According to HSE06@PBE, the (110) face of stishovite (SiO2) (5.9 Å film) has a theoretical Eg^dir of 6.115 eV. Experimentally, bulk SiO2 (P42/mnm) has an optical gap of 8.75 eV (single crystal, 290 K, optical absorption threshold).
At the AM05 level, the In2Ga2AlAs5(11-20) surface (R3m, #160) (6.2 Å film) shows a theoretical Eg^dir of 0.583 eV.
According to hybrid DFT (HSE06), BiIr2NbS8 (Pmn21, #31) has a theoretical Eg^dir of 0.895 eV.
At the HSE06@PBE level, the AlBNP(11-20) surface (P3m1, #156) (7.9 Å film) shows a theoretical Eg^dir of 2.505 eV.
According to vdW-DF-C09, the ZrTiO4(100) surface (Pmn21, #31) (3.9 Å film) has a theoretical Eg^dir of 4.160 eV. Experiment gives bulk ZrTiO4 (alloy, Pbcn) a band gap of 3.65 eV (diffuse reflectance at room temperature).
According to hybrid DFT (HSE06), the Hg2ZnTeS2(100) surface (Imm2, #44) (6.4 Å film) has a theoretical Eg^dir of 2.073 eV.
According to hybrid DFT (HSE06), the (11-20) surface of delafossite LaCuO2 (R-3m) (3.9 Å film) has a theoretical Eg^dir of 3.729 eV.
According to HSEsol, AgReO4 (I41/a) has a theoretical Eg^dir of 3.938 eV.
According to DFT-PBE, Pb2TeS (P4/mmm, #123) has a theoretical Eg^dir of 0.158 eV.
At the hybrid DFT (HSE06) level, a 2D slab of SnGe3Se4 (P21/m, #11) (2 layers) shows a theoretical Eg^dir of 1.610 eV.
At the DFT-PBEsol level, the In6P3Sb2As(010) surface (Cm, #8) (13.0 Å film) shows a theoretical Eg^dir of 0.644 eV.
At the PBE+D4 level, a 2D slab of gamma-InSe (1 layer) shows a theoretical Eg^dir of 1.694 eV. In the lab, bulk InSe (rhombohedral, R3m) shows a smallest direct gap of 1.35 eV.
According to HSE06@PBE, a 2D slab of Bi3SbTe6 (Cm, #8) (1 layer) has a theoretical Eg^dir of 1.590 eV.
At the WC level, the (10-10) surface of wurtzite ZnS (P63mc) (16.7 Å film) shows a theoretical Eg^dir of 2.041 eV. Measurements on bulk ZnS (2H, P63mc) find a band gap of 3.91 eV (2 K, gap at Gamma).
At the DFT-PBEsol level, the (11-20) surface of wurtzite ZnSe (P63mc) (6.0 Å film) shows a theoretical Eg^dir of 2.310 eV. When bulk ZnSe (P63mc) is measured, the band gap is 2.87 eV (single crystal, 15 K, optical transmission).
According to DFT-PBEsol, the zincblende GaN(110) surface (8.0 Å film) has a theoretical Eg^dir of 1.567 eV. Measurements on bulk GaN (cubic, F-43m) find a band gap of 3.3 eV.
At the HSE03 level, the (11-20) surface of TiSiC2 (R3m) (6.4 Å film) shows a theoretical Eg^dir of 1.496 eV.
According to HSE06@PBE, the CsKBr2(11-20) surface (R-3m, #166) (9.9 Å film) has a theoretical Eg^dir of 4.880 eV.
At the HSEsol level, the SnSiO4(100) surface (I-4, #82) (10.5 Å film) shows a theoretical Eg^dir of 4.292 eV.
According to PBE+D3(BJ), a 2D slab of LiBiCl4 (C2/m, #12) (2 layers) has a theoretical Eg^dir of 3.121 eV.
According to DFT (r2SCAN), the β-Si3N4(0001) surface (7.3 Å film) has a theoretical Eg^dir of 2.393 eV. Experimentally, bulk Si3N4 (cubic spinel, Fd-3m) has a band gap of 4.8 eV (powder, soft X-ray absorption and emission spectroscopy).
At the PBE0@PBE level, BaGeO3 (P212121, #19) (remark: doubtful: the k-mesh, or the interpolation on it, may be too coarse) shows a theoretical Eg^dir of 6.289 eV.
According to DFT-PBEsol, the In4O3Te3(010) surface (Cm, #8) (4.2 Å film) has a theoretical Eg^dir of 1.475 eV.
At the HSE06@PBE level, AgBiOCl2 (Cmcm) shows a theoretical Eg^dir of 2.691 eV.
According to DFT-PBE, a 2D slab of GeSb2S2Te2 (R3m, #160) (2 layers) (remark: doubtful: the gap is so narrow that the bands may be crossed or inverted) has a theoretical Eg^dir of 0.160 eV.
At the HSE06@PBE level, a 2D slab of beta-GaSe (1 layer) shows a theoretical Eg^dir of 2.937 eV. In the lab, bulk GaSe (P63/mmc) shows a smallest direct gap of 1.97 eV (powder, diffuse reflectance).
According to HSE06@PBE, a 2D slab of PbF4 (I4/mmm, #139) (1 layer) has a theoretical Eg^dir of 5.198 eV.
At the HSE06@PBE level, a 2D slab of α-PbO (4 layers) shows a theoretical Eg^dir of 2.929 eV. As measured, bulk PbO (P4/nmm) has a smallest direct gap of 2.84 eV (300 K, optical absorption).
At the LAK level, the HgZnSeTe(11-20) surface (P3m1, #156) (4.3 Å film) shows a theoretical Eg^dir of 2.247 eV.
At the RPBE level, Ta2O5 (Cmmm, #65) shows a theoretical Eg^dir of 2.611 eV. When Ta2O5 (Amm2) is measured, the band gap is 4.0 eV (powder, diffuse reflectance).
According to DFT (r2SCAN), the Na2ClBr(11-20) surface (R-3m, #166) (15.9 Å film) has a theoretical Eg^dir of 4.732 eV.
At the DFT-PBE level, the beta-Ga2O3(100) surface (C2/m, #12) (17.9 Å film) shows a theoretical Eg^dir of 2.255 eV. As measured, bulk Ga2O3 (β, C2/m) has a smallest direct gap of 4.9 eV (ARPES).